Computed values

- Co1 Ge1 Ti1 (No. 189), biaxially strained by +2.4% in the (0001) plane: DFT-r2SCAN (remark: doubtful; without LO-TO splitting) highest zone-center phonon frequency 310 cm⁻¹
- NiAs-type PtSn (No. 194): HSEsol+SOC (remark: without LO-TO splitting) highest zone-center phonon frequency 202 cm⁻¹
- Al1 C1 Ta1 Zr1 (No. 164): PET-MAD-S 1.6 (machine-learned potential) (remark: without LO-TO splitting) highest zone-center phonon frequency 608 cm⁻¹
- ordered Cs0.25Rb0.5K0.25H (No. 123), ε_biax = -4.5% in the (001) plane, all other strains zero: PET-OMat-S (machine-learned potential) (remark: without LO-TO splitting) highest zone-center phonon frequency 723 cm⁻¹
- B20 nickel monosilicide, biaxially strained by -3% in the (001) plane: DFT-HSE06 (remark: without LO-TO splitting) highest zone-center phonon frequency 401 cm⁻¹ [experiment: NiSi (Pnma): highest zone-centre phonon 398 cm⁻¹ (film, Raman scattering at room temperature)]
- Mg1 S4 Te2 Zn5 (No. 8), constrained to the CdZn5S4Te2 lattice: DFT-r2SCAN (remark: without LO-TO splitting) highest zone-center phonon frequency 336 cm⁻¹
- ordered Hf0.5Ti0.5O2 (No. 109): DFT-PBEsol (remark: without LO-TO splitting) highest zone-center phonon frequency 798 cm⁻¹
- C3 Mo1 Ta2 W1 (No. 160): DFT-PBEsol (remark: without LO-TO splitting) highest zone-center phonon frequency 696 cm⁻¹
- D019 MoCo3: DFT-PBEsol (remark: without LO-TO splitting) highest zone-center phonon frequency 303 cm⁻¹
- copper thiophosphate (Cu3PS4) (No. 121): PET-OMAD-S (machine-learned potential) (remark: without LO-TO splitting) highest zone-center phonon frequency 459 cm⁻¹ [experiment: Cu3PS4 (Pmn21): highest zone-centre phonon 539 cm⁻¹ (298 K, A' mode, IR and Raman)]
- Cu1 Rh4 Ti5 (No. 123): DFT-r2SCAN (remark: without LO-TO splitting) highest zone-center phonon frequency 272 cm⁻¹
- ordered LiMg0.5Zn0.5Bi (No. 115), constrained to the Li2MgZnSb2 lattice: BLYP (remark: without LO-TO splitting) highest zone-center phonon frequency 330 cm⁻¹
- AgSeO4 (P-1): DFT-r2SCAN (remark: without LO-TO splitting) highest zone-center phonon frequency 855 cm⁻¹
- Ni4 Pt1 Zr1 (No. 216): DFT-HSE06 (remark: without LO-TO splitting) highest zone-center phonon frequency 373 cm⁻¹
- Ga2 Si1 Sn1 Sr3 (No. 44), shear strain of +1.5% between the [001] and [100] directions: PET-OMAD-S (machine-learned potential) (remark: without LO-TO splitting) highest zone-center phonon frequency 276 cm⁻¹
- Li7 Ni1 (No. 225): PET-OMat-S (machine-learned potential) (remark: without LO-TO splitting) highest zone-center phonon frequency 471 cm⁻¹
- Ba2 Cd2 Cu2 S5 (No. 12), uniaxial strain ∥ [001]: +1%: DFT-PBEsol (remark: without LO-TO splitting) highest zone-center phonon frequency 296 cm⁻¹
- Br1 Ga1 I2 (No. 2), at 2 GPa: r2SCAN+D3(BJ) (remark: without LO-TO splitting) highest zone-center phonon frequency 300 cm⁻¹
- ZrRhNiIn (F-43m): DFT-HSE06 (remark: without LO-TO splitting) highest zone-center phonon frequency 189 cm⁻¹
- As3 Ga5 N2 (No. 160), at 6 GPa: MACE-MPA-0 (machine-learned potential) (remark: without LO-TO splitting) highest zone-center phonon frequency 580 cm⁻¹
- Ag1 Al1 C2 V4 (No. 187): PET-OMat-S (machine-learned potential) (remark: without LO-TO splitting) highest zone-center phonon frequency 686 cm⁻¹
- O3 Si1 Sn1 (No. 148): PET-OMat-S (machine-learned potential) (remark: without LO-TO splitting) highest zone-center phonon frequency 757 cm⁻¹
- Ni1 V1 (No. 221): DFT-r2SCAN (remark: doubtful; without LO-TO splitting) highest zone-center phonon frequency 242 cm⁻¹
- Hg1 Li2 S2 (No. 139): BEEF-vdW (remark: without LO-TO splitting) highest zone-center phonon frequency 345 cm⁻¹